At the r²SCAN level, LiAg2Sb (P63/mmc) shows a density of 7.23 g/cm³, an energy above competing phases of 87 meV/atom, a cohesive energy of 2.63 eV/atom and a states at Fermi level of 0.20 per eV per atom.

According to fully quasi-harmonic phonons in HSE06 (with r²SCAN's k-mesh correction), sellaite (magnesium fluoride) has a mean linear thermal expansion at 300 K in the full quasi-harmonic approximation by HSE06 of 11.6 10⁻⁶/K. In experiments on it, the linear thermal expansion coefficient is 11 10⁻⁶/K (295 K, compiled room-temperature measurements).

According to r²SCAN, magnesite (magnesium carbonate) has a bulk modulus of 117 GPa. Experiment gives MgCO3 (R-3c) a bulk modulus of 117 GPa (magnesite, single crystal, high-pressure single-crystal XRD).

At the r²SCAN level, MoRbF4 (P21/c) shows a volume of 17 Å³/atom.